Computed values

- NiPtO3 [#148], double counting: following, bands: r2scan, kelvin: 600, wavelength: 633: r²SCAN+DMFT at 600 K with no U on the anions calculated paramagnetic bandgap Eg in the dynamical mean-field theory optics calculation 2.0 eV, DMFT reflectance at 633 nm 27 %, DMFT absorption coefficient at 633 nm 0.0 per μm, DMFT absorption onset (α = 5 μm⁻¹) in the insulating state 2.2 eV, DMFT solar absorptance of a 200 nm film 29 %
- ilmenite-type NiMnO3 [#148], double counting: following, bands: r2scan, kelvin: 600, wavelength: 633: r²SCAN+DMFT at 600 K with no U on the anions calculated paramagnetic bandgap Eg in the dynamical mean-field theory optics calculation 1.9 eV [lab value: NiMnO3 (rhombohedral, R-3): band gap = 2.2 eV (nanostructure, UV-visible absorption)]
- CoFe3Rh8O16 [#115], double counting: following, bands: pbesol, kelvin: 600, wavelength: 633: PBEsol+DMFT at 600 K with no U on the anions calculated paramagnetic bandgap Eg in the dynamical mean-field theory optics calculation 0.8 eV, DMFT reflectance at 633 nm 29 %, DMFT absorption coefficient at 633 nm 13.7 per μm, DMFT absorption onset (α = 5 μm⁻¹) in the insulating state 1.5 eV, DMFT solar absorptance of a 200 nm film 71 %
- Fe3O5 [#15], double counting: following, bands: pbesol, kelvin: 600, wavelength: 633: PBEsol+DMFT at 600 K with no U on the anions (remark: as a metal, which may be false) calculated paramagnetic bandgap Eg in the dynamical mean-field theory optics calculation 0.0 eV, DMFT reflectance at 633 nm 16 %, DMFT absorption coefficient at 633 nm 13.0 per μm, ratio of DMFT to DFT optical spectral weight up to 0.5 eV 21 %, solar absorptivity of the planar metal surface from dynamical mean-field theory 79 %, DMFT luminous transmittance of a 10 nm thick metallic film 73 %
- MgFe2PdO6 [R3], double counting: following, bands: pbesol, kelvin: 600, wavelength: 633: PBEsol+DMFT at 600 K with no U on the anions calculated paramagnetic bandgap Eg in the dynamical mean-field theory optics calculation 0.9 eV, DMFT reflectance at 633 nm 16 %, DMFT absorption coefficient at 633 nm 17.6 per μm, DMFT absorption onset (α = 5 μm⁻¹) in the insulating state 0.9 eV, DMFT solar absorptance of a 200 nm film 85 %
- Mn2PtO6 [#60], double counting: following, bands: pbesol, kelvin: 600, wavelength: 633: PBEsol+DMFT at 600 K with no U on the anions calculated paramagnetic bandgap Eg in the dynamical mean-field theory optics calculation 1.0 eV, DMFT reflectance at 633 nm 35 %, DMFT absorption coefficient at 633 nm 22.2 per μm, DMFT absorption onset (α = 5 μm⁻¹) in the insulating state 1.3 eV, α_sol (200 nm insulator film, DMFT) 75 %
- V5O6 [P-1], double counting: following, bands: r2scan, kelvin: 600, wavelength: 633: r²SCAN+DMFT at 600 K with no U on the anions (remark: as a metal, which may be false) calculated paramagnetic bandgap Eg in the dynamical mean-field theory optics calculation 0.0 eV, DMFT reflectance at 633 nm 19 %, DMFT absorption coefficient at 633 nm 17.8 per μm, ratio of DMFT to DFT optical spectral weight up to 0.5 eV 9 %, solar absorptivity of the planar metal surface from dynamical mean-field theory 77 %, DMFT luminous transmittance of a 10 nm thick metallic film 71 %
- Cr12O17S [#5], double counting: following, bands: r2scan, kelvin: 600, wavelength: 633: r²SCAN+DMFT at 600 K with no U on the anions calculated paramagnetic bandgap Eg in the dynamical mean-field theory optics calculation 1.6 eV, DMFT reflectance at 633 nm 27 %, DMFT absorption coefficient at 633 nm 7.3 per μm, DMFT absorption onset (α = 5 μm⁻¹) in the insulating state 1.8 eV, α_sol (200 nm insulator film, DMFT) 46 %
- MnO2 [#60], double counting: following, bands: pbesol, kelvin: 600, wavelength: 633: PBEsol+DMFT at 600 K with no U on the anions calculated paramagnetic bandgap Eg in the dynamical mean-field theory optics calculation 1.2 eV, DMFT reflectance at 633 nm 33 %, DMFT absorption coefficient at 633 nm 17.8 per μm, DMFT absorption onset (α = 5 μm⁻¹) in the insulating state 1.4 eV, DMFT solar absorptance of a 200 nm film 67 % [lab value: MnO2 (pyrolusite, P42/mnm): band gap = 0.25 eV]
- Ni5Ti3O12 [#146], double counting: following, bands: r2scan, kelvin: 600, wavelength: 633: r²SCAN+DMFT at 600 K with no U on the anions calculated paramagnetic bandgap Eg in the dynamical mean-field theory optics calculation 1.2 eV, DMFT reflectance at 633 nm 19 %, DMFT absorption coefficient at 633 nm 8.5 per μm, DMFT absorption onset (α = 5 μm⁻¹) in the insulating state 1.2 eV, DMFT solar absorptance of a 200 nm film 70 %
- LiPtCrO4 [#91], double counting: following, bands: r2scan, kelvin: 600, wavelength: 633: r²SCAN+DMFT at 600 K with no U on the anions calculated paramagnetic bandgap Eg in the dynamical mean-field theory optics calculation 2.0 eV, DMFT reflectance at 633 nm 20 %, DMFT absorption coefficient at 633 nm 0.0 per μm, DMFT absorption onset (α = 5 μm⁻¹) in the insulating state 2.4 eV, DMFT solar absorptance of a 200 nm film 25 %
- Cr2O3 [#60], double counting: following, bands: r2scan, kelvin: 600, wavelength: 633: r²SCAN+DMFT at 600 K with no U on the anions calculated paramagnetic bandgap Eg in the dynamical mean-field theory optics calculation 2.0 eV, DMFT reflectance at 633 nm 26 %, DMFT absorption coefficient at 633 nm 0.0 per μm, DMFT absorption onset (α = 5 μm⁻¹) in the insulating state 2.1 eV, α_sol (200 nm insulator film, DMFT) 32 % [lab value: Cr2O3 (R-3c): band gap = 3.4 eV]
- NiO2 [#205], double counting: following, bands: r2scan, kelvin: 600, wavelength: 633: r²SCAN+DMFT at 600 K with no U on the anions calculated paramagnetic bandgap Eg in the dynamical mean-field theory optics calculation 2.9 eV, DMFT reflectance at 633 nm 12 %, DMFT absorption coefficient at 633 nm 0.0 per μm, DMFT absorption onset (α = 5 μm⁻¹) in the insulating state 3.2 eV, DMFT solar absorptance of a 200 nm film 5 %
- Nb2V4O9 [#165], double counting: following, bands: r2scan, kelvin: 600, wavelength: 633: r²SCAN+DMFT at 600 K with no U on the anions calculated paramagnetic bandgap Eg in the dynamical mean-field theory optics calculation 1.6 eV, DMFT solar absorptance of a 200 nm film 46 %
- CaPrMgFeO6 [#4], double counting: following, bands: pbesol, kelvin: 600, wavelength: 633: PBEsol+DMFT at 600 K with no U on the anions (remark: 4f levels left out) calculated paramagnetic bandgap Eg in the dynamical mean-field theory optics calculation 1.3 eV, DMFT reflectance at 633 nm 27 %, DMFT absorption coefficient at 633 nm 15.7 per μm, DMFT absorption onset (α = 5 μm⁻¹) in the insulating state 1.5 eV, DMFT solar absorptance of a 200 nm film 61 %
- MgV2O4 [#88], double counting: following, bands: r2scan, kelvin: 600, wavelength: 633: r²SCAN+DMFT at 600 K with no U on the anions (remark: as a metal, which may be false) calculated paramagnetic bandgap Eg in the dynamical mean-field theory optics calculation 0.0 eV